Computed values

Q: What does r2SCAN meta-GGA give for FrNiH (francium nickel hydride) (Cmcm)?
A: The density of states within about 0.2 eV of the Fermi level is 0.359 states/eV per atom.

Task: estimate the TASK result for ScAlN2 (scandium aluminum nitride) (Pmmn) (under uniaxial strain of +3% in the [100] direction).
Answer: computed smallest direct gap 1.736 eV

Q: What does DFT (PBEsol) give for W2Co3Cu (R-3m)?
A: The magnetic moment is 0.22 μB per atom.

Task: estimate the optB88-vdW result for Ta7WN8 (tantalum tungsten nitride) (P-3m1).
Answer: density of states within about 0.4 eV of the Fermi level 0.311 states/eV per atom

Q: What does DD-r²SCANH give for GeSi4 (C2/m)?
A: The computed band gap is 1.10 eV.
Experimentally, Si0.8Ge0.2 (alloy, amorphous) has an optical gap of 1.62 eV (film, hydrogenated (a-Si1-xGex:H), glow discharge).

Q: What does DFT-LDA give for CaHAs (Pnma)?
A: The volume is 17.8 Å³ per atom.

Task: estimate the HSE06 hybrid DFT result for WSO2 (Cmmm).
Answer: computed band gap 0.00 eV

Task: estimate the DFT (PBEsol) result for C3HfSi2 (P3m1) (remark: without LO-TO splitting).
Answer: highest zone-center phonon 893 cm⁻¹

Task: estimate the HSE06 hybrid DFT result for WTiC (tungsten titanium carbide) (P-3m1).
Answer: formation energy -0.49 eV per atom

Q: What does PET-OMAD-S (machine-learned potential) give for Ba3SnN (Pm-3m)?
A: The volume is 33.0 Å³ per atom.

Task: estimate the GFN1-xTB (tight binding) result for As3Ga5P2 (I-4m2) (lattice parameters set to In5P2As3 values) (remark: without LO-TO splitting).
Answer: highest zone-center phonon 259 cm⁻¹

Q: What does GFN1-xTB (tight binding) give for Mo2S5Se3Ti2 (P3m1) (+2.25% [11-20]/[1-100] shear strain)?
A: The energy relative to the unstrained cell is 1.168 meV/atom and the shear stress is 0.888 GPa.

Q: What does DFT (PBEsol) give for Sr2Li2SiGe (P4mm) (remark: without LO-TO splitting)?
A: The highest zone-center phonon is 372 cm⁻¹.

Q: What does r2SCAN meta-GGA give for Al3NiPd2Rh3Zn3 (Imm2)?
A: The volume is 13.2 Å³ per atom.

Task: estimate the HSE06 hybrid DFT result for InGaN2 (indium gallium nitride) (Cm).
Answer: computed band gap 1.60 eV
In experiments on In0.5Ga0.5N (alloy, wurtzite, P63mc), the band gap is 1.75 eV (film, 295 K, optical absorption).

Q: What does MACE-MPA-0 (machine-learned potential) give for NbIrZn intermetallic (Cmcm)?
A: The volume is 16.1 Å³ per atom.